Computed values

Q: What does r²SCAN+D3(BJ)-ATM give for LiSbS2 in Pnma, no. 62?
A: The calculated direct band gap is 1.964 eV.

Task: estimate the HSE result for BaLaCuS3 in Cmcm.
Answer: calculated direct band gap 2.526 eV

Q: What does rVV10 give for As2Se3 in C2/m, no. 12 (+3% uniaxial deformation along [100], cell otherwise fixed)?
A: The calculated direct band gap is 0.576 eV.
In the lab, unstrained As2Se3 (phase not stated) shows a smallest direct gap of 2.0 eV (single crystal, 300 K, optical absorption).

Q: What does B3LYP give for antiperovskite Ca3NBi (under 1 GPa pressure)?
A: The calculated direct band gap is 1.573 eV.

Task: estimate the PBEsol+D3(BJ) result for Cs2MgPbCl6 in Fm-3m.
Answer: calculated direct band gap 3.913 eV

Task: estimate the sX-LDA result for SrCuN in P42/mmc, no. 131 (using the CaCuN cell parameters).
Answer: calculated direct band gap 0.490 eV

Task: estimate the HSE result for Ba2ZnF6 in P-3m1, no. 164 (uniaxially strained by +0.75% along [0001]).
Answer: calculated direct band gap 8.321 eV

Q: What does HSE give for CsYCdBr6 in P312?
A: The calculated direct band gap is 4.571 eV.

Q: What does GGA-PBEsol give for GeSi3 in P3m1, no. 156 (under 4 GPa pressure)?
A: The calculated direct band gap is 0.744 eV.

Q: What does r²SCAN give for Ga2AlN3 in C2221?
A: The calculated direct band gap is 2.996 eV.
Experiment gives Ga2AlN3 (alloy, P63mc) a band gap of 4.09 eV (film, photoluminescence peak).

Task: estimate the DD-r²SCANH+SOC result for Cd4HgS4Te in Imm2, no. 44.
Answer: calculated direct band gap 1.205 eV

Q: What does GLLB-SC give for zinc-blende BP in F-43m (-1.2% uniaxial strain along [001])?
A: The calculated direct band gap is 3.873 eV.
As measured, BP (F-43m) has a smallest direct gap of 4.25 eV (film, photo- and electroreflectance).

Q: What does WC give for zinc-blende BeS ((110) biaxial strain, ε = +2%)?
A: The calculated direct band gap is 5.061 eV.

Q: What does HSE give for CuCd2GaS4 in I-4, no. 82?
A: The calculated direct band gap is 1.833 eV.

Task: estimate the r²SCAN result for Na2Cu2SSe in Amm2, no. 38.
Answer: calculated direct band gap 1.400 eV

Q: What does HSE give for BaRhO6I in P312, no. 149?
A: The calculated direct band gap is 3.577 eV.